hexagonal TiReS2Se2 (P-6m2) (-1.5% biaxial strain in the (0001) plane) was studied in PBE+D3(BJ), where its unit-cell parameter a equals 3.260 angstrom, its unit cell dimension c equals 11.77 angstrom, its crystallographic density Dx equals 6.993 g/cc, its average nearest-neighbour interatomic distance equals 2.466 angstrom, its shortest Re–neighbor distance in the first coordination shell equals 2.520 angstrom and its maximum first-shell bond length around rhenium equals 2.520 angstrom.

Within r2SCAN, Sc3GaO6 (R3) is found to have a unit-cell parameter a of 5.262 angstrom, a unit cell dimension c of 14.06 angstrom, a crystallographic density Dx of 4.439 g/cc, an average nearest-neighbour interatomic distance of 2.016 angstrom, a shortest Sc–neighbor distance in the first coordination shell of 2.042 angstrom and a maximum first-shell bond length around scandium of 2.209 angstrom.

tetragonal Cs2PbSnI6 (P4/m) (at 4 GPa) was studied in LDA, where its unit-cell parameter a equals 7.961 angstrom, its unit cell dimension c equals 6.050 angstrom, its crystallographic density Dx equals 5.860 g/cc, its average nearest-neighbour interatomic distance equals 3.081 angstrom, its shortest I–neighbor distance in the first coordination shell equals 2.920 angstrom and its maximum first-shell bond length around iodine equals 3.025 angstrom.

hexagonal Ti3Co3Si2Ge (P-6) (+2% biaxial strain in the (0001) plane) was studied in PBE, where its unit-cell parameter a equals 6.210 angstrom, its unit cell dimension c equals 3.615 angstrom, its crystallographic density Dx equals 6.178 g/cc, its average nearest-neighbour interatomic distance equals 2.435 angstrom, its shortest Ti–neighbor distance in the first coordination shell equals 2.567 angstrom and its maximum first-shell bond length around titanium equals 3.276 angstrom.

Within PBE+D3(BJ), W3VS8 (Imm2) (+0.5% uniaxial strain along [100]) is found to have a unit-cell parameter a of 3.167 angstrom, a b of 23.83 angstrom, a unit cell dimension c of 5.457 angstrom, a crystallographic density Dx of 6.927 g/cc, an average nearest-neighbour interatomic distance of 2.381 angstrom and a shortest W–neighbor distance in the first coordination shell of 2.381 angstrom.

CaMg4Y (P-6m2) (-1.6% biaxial strain in the (0001) plane) was studied in PBEsol, where its unit-cell parameter a equals 5.997 angstrom, its unit cell dimension c equals 9.911 angstrom, its crystallographic density Dx equals 2.434 g/cc, its average nearest-neighbour interatomic distance equals 3.144 angstrom, its shortest Y–neighbor distance in the first coordination shell equals 3.493 angstrom and its maximum first-shell bond length around yttrium equals 3.691 angstrom.

Within PBEsol, SnGe5 (Imm2) is found to have a unit-cell parameter a of 4.117 angstrom, a b of 12.36 angstrom, a unit cell dimension c of 5.834 angstrom, a crystallographic density Dx of 5.393 g/cc, an average nearest-neighbour interatomic distance of 2.488 angstrom and a shortest Ge–neighbor distance in the first coordination shell of 2.464 angstrom.

Within PBE, monoclinic GaAlO3 (Cm) (at 20 GPa) is found to have a unit-cell parameter a of 10.60 angstrom, a b of 2.878 angstrom, a unit cell dimension c of 6.074 angstrom, a crystallographic density Dx of 5.376 g/cc, an average nearest-neighbour interatomic distance of 1.820 angstrom and a shortest Ga–neighbor distance in the first coordination shell of 1.816 angstrom.

tetragonal Ge2Si (I-4m2) (+1% biaxial strain in the (110) plane) was studied in r2SCAN, where its unit-cell parameter a equals 3.960 angstrom, its unit cell dimension c equals 16.88 angstrom, its crystallographic density Dx equals 4.349 g/cc, its average nearest-neighbour interatomic distance equals 2.422 angstrom, its shortest Ge–neighbor distance in the first coordination shell equals 2.415 angstrom and its maximum first-shell bond length around germanium equals 2.453 angstrom.

Within PBE+D3(BJ), monoclinic Zr2TiSnS8 (P2/m) (-0.75% uniaxial strain along [100]) is found to have a unit-cell parameter a of 6.218 angstrom, a b of 3.583 angstrom, a unit cell dimension c of 11.31 angstrom, a crystallographic density Dx of 3.990 g/cc, an average nearest-neighbour interatomic distance of 2.510 angstrom and a shortest Ti–neighbor distance in the first coordination shell of 2.455 angstrom.

trigonal Mg3SnSi2N6 (P31m) was studied in PBE, where its unit-cell parameter a equals 5.562 angstrom, its unit cell dimension c equals 5.370 angstrom, its crystallographic density Dx equals 3.830 g/cc, its average nearest-neighbour interatomic distance equals 1.854 angstrom, its shortest Sn–neighbor distance in the first coordination shell equals 2.006 angstrom and its maximum first-shell bond length around tin equals 2.245 angstrom.

Within PBEsol, LiBiSeTe (Pmn21) (+1% uniaxial strain along [001]) is found to have a unit-cell parameter a of 4.442 angstrom, a b of 11.52 angstrom, a unit cell dimension c of 4.215 angstrom, a crystallographic density Dx of 6.505 g/cc, an average nearest-neighbour interatomic distance of 2.705 angstrom and a shortest Bi–neighbor distance in the first coordination shell of 2.798 angstrom.

Within r2SCAN, ScAlN2 (Cm) is found to have a unit-cell parameter a of 17.54 angstrom, a b of 3.315 angstrom, a unit cell dimension c of 5.055 angstrom, a crystallographic density Dx of 3.387 g/cc, an average nearest-neighbour interatomic distance of 1.934 angstrom and an interaxial angle β in the conventional cell of 90.12 °.

Within PBEsol, LaCo3B4O12 (R32) (+1% biaxial strain in the (0001) plane) is found to have a unit-cell parameter a of 9.437 angstrom, a unit cell dimension c of 7.238 angstrom, a crystallographic density Dx of 4.917 g/cc, an average nearest-neighbour interatomic distance of 1.506 angstrom, a shortest B–neighbor distance in the first coordination shell of 1.365 angstrom and a maximum first-shell bond length around boron of 1.411 angstrom.

andalusite (Al2SiO5) was studied in PBEsol, where its unit-cell parameter a equals 7.798 angstrom, its b equals 7.918 angstrom, its unit cell dimension c equals 5.584 angstrom, its crystallographic density Dx equals 3.122 g/cc, its average nearest-neighbour interatomic distance equals 1.709 angstrom and its shortest O–neighbor distance in the first coordination shell equals 1.628 angstrom. In the lab, Al2SiO5 (Pnnm) shows a = 7.793, b = 7.897, c = 5.556 Å (diffraction, on the paper's own axes) and a density of 3.15 g/cm³ (andalusite, printed as specific gravity).

Within r2SCAN, eta2-AlCu (C2/m) (+3% uniaxial strain along [001]) is found to have a unit-cell parameter a of 12.06 angstrom, a b of 4.034 angstrom, a unit cell dimension c of 7.060 angstrom, a crystallographic density Dx of 5.407 g/cc, an average nearest-neighbour interatomic distance of 2.459 angstrom and a shortest Al–neighbor distance in the first coordination shell of 2.381 angstrom. Experiment gives unstrained AlCu (η, C2/m) a density of 5.31 g/cm³.

TlBiS2 (R-3m) (+1.5% biaxial strain in the (0001) plane) was studied in PBE, where its unit-cell parameter a equals 4.219 angstrom, its unit cell dimension c equals 22.00 angstrom, its crystallographic density Dx equals 7.014 g/cc, its average nearest-neighbour interatomic distance equals 2.970 angstrom, its shortest Tl–neighbor distance in the first coordination shell equals 3.234 angstrom and its maximum first-shell bond length around thallium equals 3.234 angstrom. When unstrained TlBiS2 (R-3m) is measured, a = 4.1, c = 21.9 Å (x-ray diffraction).

hexagonal HfMoN2 (P-6m2) (at 10 GPa) was studied in r2SCAN, where its unit-cell parameter a equals 2.915 angstrom, its unit cell dimension c equals 5.749 angstrom, its crystallographic density Dx equals 11.87 g/cc, its average nearest-neighbour interatomic distance equals 2.181 angstrom, its shortest Hf–neighbor distance in the first coordination shell equals 2.281 angstrom and its maximum first-shell bond length around hafnium equals 2.281 angstrom.

Within PBE, orthorhombic Ag4AlVO6 (F222) (+1% uniaxial strain along [010]) is found to have a unit-cell parameter a of 7.841 angstrom, a b of 8.306 angstrom, a unit cell dimension c of 18.43 angstrom, a crystallographic density Dx of 6.698 g/cc, an average nearest-neighbour interatomic distance of 1.987 angstrom and a shortest V–neighbor distance in the first coordination shell of 1.843 angstrom.

CaVOF4 (Fdd2) was studied in PBE+U, where its unit-cell parameter a equals 10.17 angstrom, its b equals 25.56 angstrom and its unit cell dimension c equals 6.621 angstrom.

Within PBEsol, tetragonal Cu2ZnSnSe4 (I-42m) (-1.6% biaxial strain in the (001) plane) is found to have a unit-cell parameter a of 5.574 angstrom, a unit cell dimension c of 11.56 angstrom, a crystallographic density Dx of 5.797 g/cc, an average nearest-neighbour interatomic distance of 2.413 angstrom, a shortest Zn–neighbor distance in the first coordination shell of 2.447 angstrom and a maximum first-shell bond length around zinc of 2.447 angstrom. Measurements on unstrained Cu2ZnSnSe4 (stannite, I-42m) find a density of 5.67 g/cm³ (298 K). Measurements on unstrained Cu2ZnSnSe4 (I-42m) find a = 5.688, c = 11.338 Å (diffraction).

Within PBE+U, Gd3Ru8C6 (Fmmm) is found to have a unit-cell parameter a of 5.460 angstrom, a b of 9.747 angstrom and a unit cell dimension c of 16.70 angstrom.

Within PBEsol, hexagonal InNbC2 (P6_3mc) is found to have a unit-cell parameter a of 3.535 angstrom, a unit cell dimension c of 11.27 angstrom, a crystallographic density Dx of 6.311 g/cc and an average nearest-neighbour interatomic distance of 2.050 angstrom.

Within PBE+D3(BJ), tetragonal CuI2 (P4/mmm) is found to have a unit-cell parameter a of 5.187 angstrom, a unit cell dimension c of 4.161 angstrom, a crystallographic density Dx of 4.707 g/cc and an average nearest-neighbour interatomic distance of 2.594 angstrom.